At the PBEsol level, a neutral nitrogen-on-sulfur antisite (N_S) in Sc2NS (P63/mmc) (32-atom supercell, referenced to the pure elements) shows a formation energy of 1.63 eV. According to HSE06, the (100) surface of Ti2TaSi3 (P2/m) (thickness t = 5.6 Å) has a density of states within about 0.2 eV of the Fermi level of 0.484 states/eV per atom. According to PBEsol, the (100) surface of PdRhLaSbAs (P4/nmm) (thickness t = 8.9 Å) has a surface energy of 1.16 J/m². According to HISS, the (11-20) surface of NbTa2VC4 (R3m) (thickness t = 7.7 Å) has a work function of 4.01 eV. At the r2SCAN+D4 level, an atomically thin sheet of In2Sb4Te9 (Cm) (1-layer-thick film) (remark: doubtful: it includes the strain energy of another functional's geometry) shows a formation energy of -0.16 eV per atom. According to HISS, the (010) surface of Cd2Rb2OSe2 (C2/m) (thickness t = 8.5 Å) has an electron affinity of 2.49 eV. At the r²SCAN level, orthorhombic ruthenium diboride shows a lattice constant a of 2.868 Å, a lattice constant b of 4.643 Å and a lattice constant c of 4.038 Å. When RuB2 (Pmmn) is measured, a = 4.646, b = 2.866, c = 4.046 Å (orthorhombic, powder XRD, on the paper's own axes). At the r²SCAN level, a neutral copper self-interstitial (Cu_i) in AlGa4Cu (I4/mcm) (cell size N_atoms = 24) shows a density of states within about 0.4 eV of the Fermi level of 0.299 states/eV per atom.